Q: What does r²SCAN give for Ni2B (dinickel boride) (space group I4/mcm) (under an applied pressure of 3 GPa)?
A: The lattice parameter a is 4.912 Å, the unit cell dimension c is 4.196 Å, the ρ is 8.412 g/cm³, the mean distance to the closest neighbouring atom is 2.103 Å, the shortest Ni–neighbor distance in the first coordination shell is 2.106 Å and the distance from nickel to the furthest atom in its first coordination sphere is 2.673 Å.
Experimentally, Ni2B (CuAl2 type (C16), I4/mcm) at ambient pressure has a = 4.99, c = 4.245 Å (X-ray diffraction). Experimentally, Ni2B (CuAl2 type, I4/mcm) at ambient pressure has a density of 7.9 g/cm³.

Task: estimate the optB88-vdW result for L12 VIr3 (remark: without LO-TO splitting).
Answer: highest phonon wavenumber at q = 0 (without LO–TO splitting) 176 1/cm

Q: What does PBEsol give for AlB2N3 (space group I-4m2) (+1.5% biaxial strain parallel to (110))?
A: The volume per atom is 7.4 Å³/atom.

Q: What does r²SCAN give for Sc3Ru2Zn (space group P4/mmm)?
A: The mean density of states in a window of roughly ±0.2 eV centred on EF is 0.603 states/eV per atom, the free-carrier plasma energy averaged over all directions is 5.754 eV, the in-plane Drude plasma frequency is 5.676 eV, the c-axis Drude plasma frequency is 5.907 eV, the ρ × λ (directional average) is 9.198 10⁻¹⁶ Ω m² and the resistivity–mean free path product in the basal plane is 8.996 10⁻¹⁶ Ω m².

Task: estimate the r²SCAN result for cubic double perovskite Sr2MnTeO6 (remark: not the ground state).
Answer: frequency of the lowest Γ-point optical mode (negative values denote imaginary frequencies) -140.2 1/cm

Q: What does HSE06 give for In2Si2S3O3 (space group P1) (uniaxial strain ε = -2% along [001])?
A: The volume per atom is 17.1 Å³/atom.

Task: estimate the EV93 result for monoclinic HfO2 (space group P21/c) (at 2 GPa).
Answer: calculated direct gap Eg,dir 4.566 eV
Experiment gives HfO2 (monoclinic, P21/c) at ambient pressure a smallest direct gap of 5.61 eV (powder, 300 K, diffuse reflectance).

Task: estimate the SevenNet-0 (machine-learned potential) result for Be2ZnCdS4 (space group Pc).
Answer: shear modulus (VRH average) 33.64 GPa, Young's modulus (Voigt–Reuss–Hill average) 86.77 GPa, isotropic Poisson ratio (VRH) 0.290, polycrystalline longitudinal sound velocity 5.551 km/s, isotropic aggregate VS 3.021 km/s and Debye temperature from elastic constants 381.1 K